Calculated properties

compound  symmetry  theory  remark  result  experiment
haydeeite (Cu$_{3}$Mg(OH)$_{6}$Cl$_{2}$)  -  vdW-DF3-opt2  -  cell parameter a 6.238 Å; c lattice constant 5.726 Å  a = 6.273, c = 5.747 Å (293 K, diffraction)
Sc5Ge3  P63/mcm  hybrid DFT (HSE06)  -  cell parameter a 7.928 Å; c lattice constant 5.900 Å  a = 7.94, c = 5.88 Å (hexagonal)
SrMgF$_{4}$ (strontium magnesium fluoride)  No. 4  BLYP  -  cell parameter a 7.746 Å; unit-cell edge length b 17.180 Å; c lattice constant 7.942 Å; β 104.80 deg  -
BaTm2CuO5  Pnma  PBE+D3  -  cell parameter a 12.019 Å; unit-cell edge length b 5.601 Å; c lattice constant 7.060 Å  a = 12.101, b = 5.628, c = 7.079 Å (diffraction, on the paper's own axes)
chalcostibite copper antimony disulfide  -  LAK  -  cell parameter a 6.206 Å; unit-cell edge length b 3.859 Å; c lattice constant 15.438 Å  a = 6.021, b = 3.802, c = 14.501 Å (orthorhombic chalcostibite, powder XRD, on the paper's own axes)
hydroxyl topaz (Al$_{2}$SiO$_{4}$(OH)$_{2}$)  No. 62  B3LYP  -  cell parameter a 9.002 Å; unit-cell edge length b 8.613 Å; c lattice constant 4.703 Å  -
K2CuIn3Se6  C2/c  HSE06+D3  it relaxed far from the starting structure  cell parameter a 11.351 Å; unit-cell edge length b 11.357 Å; c lattice constant 20.954 Å; β 100.94 deg  -
D03-ordered triiron aluminide  -  rVV10  -  cell parameter a 5.752 Å  a = 5.78 Å (DO3, given for 25-35 at.% Al)
mixed-valence perovskite CsAuBr3  -  r²SCAN-L  -  cell parameter a 7.808 Å; c lattice constant 11.476 Å  a = 7.787 Å (tetragonal distorted perovskite, single crystal, 298 K, single-crystal X-ray diffraction)
Bi$_{2}$Mo$_{2}$O$_{9}$  No. 14  rVV10  -  cell parameter a 11.986 Å; unit-cell edge length b 10.928 Å; c lattice constant 16.980 Å; β 134.69 deg  -
antifluorite Rb2S  Fm-3m  hybrid DFT (HSE06)  -  cell parameter a 7.783 Å  a = 7.65 Å (antifluorite)
α-tin  No. 227  r²SCAN0  -  cell parameter a 6.504 Å  a = 6.489 Å (α (gray tin, diamond cubic), 298 K)
ReSi (rhenium monosilicide)  No. 198  revPBE+D3  -  cell parameter a 4.731 Å  a = 4.774 Å
chalcopyrite cadmium tin phosphide  -  r²SCAN+D4  -  cell parameter a 5.912 Å; c lattice constant 11.554 Å  a = 5.9, c = 11.513 Å (X-ray diffraction)
YCu  Pm-3m  B3LYP  -  cell parameter a 3.518 Å  a = 3.477 Å (300 K)
A15 V$_{3}$Ir  No. 223  DFT (r2SCAN)  -  cell parameter a 4.756 Å  a = 4.786 Å (diffraction)
ZnAs (zinc monoarsenide)  No. 61  HSE06+D3  -  cell parameter a 5.574 Å; unit-cell edge length b 7.188 Å; c lattice constant 7.461 Å  a = 5.673, b = 7.275, c = 7.557 Å (300 K, diffraction, on the paper's own axes)
alpha-TeO2  P41212  r²SCANh  -  cell parameter a 4.825 Å; c lattice constant 7.711 Å  a = 4.796, c = 7.626 Å (paratellurite, single crystal)
tetragonal CsAuCl$_{3}$ perovskite  No. 139  optB86b-vdW  -  cell parameter a 7.372 Å; c lattice constant 10.843 Å  a = 7.49, c = 10.87 Å (tetragonal perovskite superlattice)
SeCl$_{4}$ (selenium tetrachloride)  No. 15  r²SCAN-L  -  cell parameter a 16.634 Å; unit-cell edge length b 10.124 Å; c lattice constant 14.966 Å; β 116.76 deg  -
rhombohedral gallium fluoride  -  DFT (PBE)  -  cell parameter a 5.125 Å; c lattice constant 13.255 Å  a = 5, c = 12.97 Å (VF3 type)
beta-sodium ferrite  -  AM05  -  cell parameter a 5.674 Å; unit-cell edge length b 7.017 Å; c lattice constant 5.419 Å  a = 5.672, b = 7.136, c = 5.377 Å (diffraction, on the paper's own axes)
1T-tin diselenide  No. 164  HSEsol  -  cell parameter a 3.791 Å; c lattice constant 6.365 Å  a = 3.81, c = 6.14 Å (single crystal)
spinel cadmium ferrite  No. 227  DFT (PBE)  -  cell parameter a 8.779 Å  a = 8.69 Å (cF56)